How well do first-principles methods describe K2PtI6 (P4/mnc)?

Band gap: calculated: mBJ 1.18 eV; r2SCAN 1.06 eV; GLLB-SC 1.30 eV; HSE06 1.45 eV; HSE06@PBE 1.35 eV; r2SCAN+rVV10 1.02 eV; PBEsol 0.85 eV; rSCAN 0.99 eV; PBE 0.91 eV; LDA 0.82 eV | experiment: 1.36 eV (powder)